tetragonal CaHgP4Sn2 [I-4] / HSE06 hybrid DFT / calculated least direct gap 1.08 eV
orthorhombic Ca4HfO8Zr [Pbam] / HSE06 hybrid DFT / calculated least direct gap 5.44 eV / calculated band gap with spin-orbit coupling 5.44 eV
orthorhombic CsO3Sb [Ima2], spin polarisation off / r2SCAN+rVV10 / calculated least direct gap 1.09 eV
triclinic CrMgO8P2Sr [P-1] / r2SCAN+U / calculated least direct gap 2.63 eV / calculated band gap with spin-orbit coupling 2.63 eV
orthorhombic AlO6Y3 [Cmc21] / HSE06 hybrid DFT / calculated least direct gap 6.22 eV
monoclinic Li4Mn5Ni3O16 [P2/m] / HSE06 hybrid DFT / calculated least direct gap 2.10 eV / density 4.56 g/cm³ / energy above competing phases 26 meV/atom
trigonal As2K2S6Sn [P-3] / HSE06 hybrid DFT / calculated least direct gap 2.24 eV / calculated band gap with spin-orbit coupling 1.94 eV; vs experiment: band gap = 1.89 eV (powder, diffuse reflectance)
monoclinic Ca3Ga2P4 [C2/c] / HSE06 hybrid DFT / calculated least direct gap 1.78 eV / calculated band gap with spin-orbit coupling 1.68 eV
BaCaTe4 [P4/nbm] / HSE06 hybrid DFT / calculated least direct gap 1.51 eV / calculated band gap with spin-orbit coupling 0.82 eV / density 5.44 g/cm³ / energy above competing phases 24 meV/atom
tetragonal Al3Os [P42/mnm] / HSE06 hybrid DFT / calculated least direct gap 1.44 eV
monoclinic In2Te5 [C2/c] / HSE06+D3 / calculated least direct gap 1.31 eV / density 6.42 g/cm³ / energy above competing phases -2 meV/atom
tetragonal Bi5ISr8 [I-4] / HSE06 hybrid DFT / calculated least direct gap 1.15 eV